Within PBEsol, Mo2NbSi6 [C222] (under biaxial strain of -2% in the (001) plane) is found to have a minimum optical phonon frequency ω_min at the Γ point (imaginary modes negative) of 178.8 cm-1.
BiIn4 [P-3m1] (uniaxial [1-100] strain of +1.6%) was studied in r²SCAN (remark: without LO-TO splitting), where its highest optical phonon frequency at Γ equals 112 cm-1.
Within r²SCAN+D3(BJ)-ATM, AlHfZn4 [P6/mmm] is found to have a volume of 15.4 Å³/atom.
Pt3Si2 [P-3m1] was studied in HSE06 (remark: doubtful: it includes the strain energy of another functional's geometry), where its ΔH_f equals -0.63 eV atom⁻¹.
BiIrLaO6 [P312] was studied in PBEsol+U, where its net spin moment equals 0.11 Bohr magnetons per atom.
Within OFR2, GaLi2 [Cmcm] is found to have a ΔH_f of -0.31 eV atom⁻¹. As measured, it has a formation enthalpy of -73.8 kJ/mol (by direct reaction calorimetry).
HfSTe [C2/m] was studied in vdW-DF2, where its density of electronic states g(E) within roughly 0.2 eV on either side of the Fermi level equals 0.121 states/eV per atom.
Mo2Te8TiV [Pmm2] was studied in rVV10, where its minimum optical phonon frequency ω_min at the Γ point (imaginary modes negative) equals 20.98 cm-1.
GaZr3 [Pm-3n] was studied in r²SCAN, where its Poisson's ratio (Hill) equals 0.274, its polycrystalline longitudinal sound velocity equals 5.114 km/s, its isotropic aggregate V_S equals 2.854 km/s and its Debye temperature from elastic constants equals 344.0 K.
CuPtSnZr [F-43m] was studied in RPA@r²SCAN, where its ΔH_f equals -0.62 eV atom⁻¹.
Mg3Ir2RuIn3 [P-62m] was studied in PBEsol (remark: without LO-TO splitting), where its highest optical phonon frequency at Γ equals 296 cm-1.
Ba2Zn2SiSn [P-6m2] was studied in HSEsol, where its density of electronic states g(E) within roughly 0.2 eV on either side of the Fermi level equals 0.230 states/eV per atom.